Simulation summary

Au<sub>3</sub>Pd<sub>4</sub>Sn<sub>2</sub> (P-3m1) / SCAN / cell volume per atom 19.8 A^3/atom
HfSi<sub>4</sub>TaTi<sub>2</sub> (Pmmm), (001) plane strained biaxially by +2% / GGA-PBE / cell volume per atom 16.1 A^3/atom
rock-salt BaSe / vdW-DF2 / cell volume per atom 39.4 A^3/atom; vs experiment: volume 35.94 Å³/atom (diffraction)
La<sub>2</sub>N<sub>2</sub>S<sub>2</sub>Ti (P-6m2) / GGA-PBE / cell volume per atom 19.2 A^3/atom
Hf2Zr3Se10 (I4/mmm) / PET-OMAD-S (machine-learned potential) / cell volume per atom 22.7 A^3/atom
Co<sub>2</sub>Nb<sub>3</sub>NiRu<sub>6</sub> (Pmm2) / GGA-PBE / cell volume per atom 13.9 A^3/atom
YAl3Ga2N6 (P3m1) / GGA-PBEsol / cell volume per atom 9.6 A^3/atom
AlAs<sub>3</sub>GaIn (P3m1) / GGA-PBE / cell volume per atom 25.6 A^3/atom
TiSi2O6 (C222), -2.25% biaxial strain in the (100) plane / optB88-vdW / cell volume per atom 15.4 A^3/atom
FeRuTe4 (#10), +2% uniaxial strain along [010] / MACE-MPA-0 (machine-learned potential) / cell volume per atom 22.7 A^3/atom
Cd<sub>5</sub>SSe<sub>5</sub>Zn (Pm), +2.4% [010] uniaxial strain / GGA-PBE / cell volume per atom 28.3 A^3/atom
CsTlF3 (Fm-3m), +0.8% biaxial strain in the (110) plane / GGA-PBEsol / cell volume per atom 21.3 A^3/atom
SiTa<sub>2</sub> (I4/mcm), (001) plane strained biaxially by +1.5% / PET-OMAD-S (machine-learned potential) / cell volume per atom 16.1 A^3/atom
AlGaSb<sub>2</sub> (P-4m2) / DFT-LDA / cell volume per atom 28.3 A^3/atom
NbSi<sub>8</sub>Ti<sub>4</sub>Zr<sub>3</sub> (Pmm2), (010) plane strained biaxially by +2.4% / GGA-PBE / cell volume per atom 16.4 A^3/atom
InN<sub>4</sub>Sc<sub>2</sub>Y (I-4m2), -2% [110] uniaxial strain / PET-OMat-S (machine-learned potential) / cell volume per atom 12.6 A^3/atom
Cs2KInI6 (Fm-3m), +2.4% biaxial strain in the (001) plane / r²SCAN / cell volume per atom 50.8 A^3/atom
LuO<sub>3</sub>Y (P3m1), -0.5% [11-20] uniaxial strain / GGA-PBEsol / cell volume per atom 12.8 A^3/atom
Mg<sub>2</sub>O<sub>5</sub>Zn<sub>3</sub> (Imm2), (001) plane strained biaxially by -0.5% / GGA-PBEsol / cell volume per atom 11.8 A^3/atom
LiInSe2 (I4/mcm) / r²SCAN / cell volume per atom 24.0 A^3/atom
MgZn2Te3 (Cm) / GGA-PBEsol / cell volume per atom 29.7 A^3/atom
GeN<sub>4</sub>Si<sub>2</sub> (Cc), -1% [001] uniaxial strain / GGA-PBEsol / cell volume per atom 10.1 A^3/atom
BiLi<sub>4</sub>Nb<sub>2</sub>O<sub>12</sub>Ta (R3) / r2SCAN+D3(BJ) / cell volume per atom 10.6 A^3/atom
LuO<sub>7</sub>Si<sub>2</sub>Y (C2) / GGA-PBE / cell volume per atom 13.0 A^3/atom
trigonal Te (P3221) / PBE+D3(BJ) / cell volume per atom 32.0 A^3/atom; vs experiment: volume 33.94 Å³/atom (diffraction)
NaNbSeS (P-6m2) / PET-OMAD-S+D3(BJ) (machine-learned potential) / cell volume per atom 17.8 A^3/atom
hcp Pb (P63/mmc) / r²SCAN / cell volume per atom 30.9 A^3/atom; vs experiment: volume 29.31 Å³/atom (diffraction)
Ga<sub>2</sub>SeTe (R3m) / DFT-LDA / cell volume per atom 26.5 A^3/atom
BiRuO3 (P4mm), at 5 GPa / DFT-LDA / cell volume per atom 12.0 A^3/atom
Au / r²SCAN / cell volume per atom 17.8 A^3/atom; vs experiment: volume 16.88 Å³/atom (293 K, diffraction)
C<sub>5</sub>Sn<sub>3</sub> (P-43m) / PET-OMat-S (machine-learned potential) / cell volume per atom 13.1 A^3/atom
AlN<sub>2</sub>Y (P4/mmm) / LAK / cell volume per atom 12.3 A^3/atom